Calculated properties

Calculations on As₂Se₃ (arsenic selenide) (C2/m, #12) with r²SCAN+rVV10 yield a formation energy of -0.1 eV/atom. As measured, As2Se3 (phase not stated) has a formation enthalpy of -0.2127 eV/atom.
With DFT (r2SCAN), we obtain for Na3BO3 (P21/c) a volume of 12 Å³/atom. When Na3BO3 (P21/c) is measured, the volume is 12.18 Å³/atom (diffraction).
Calculations on LiZnFeMo₃O₈ (R3m, #160) with DFT (r2SCAN) yield a volume of 11 Å³/atom.
With DFT (r2SCAN), we obtain for the (21-31) surface of GdB2 (P6/mmm) a work function of 2.9 eV.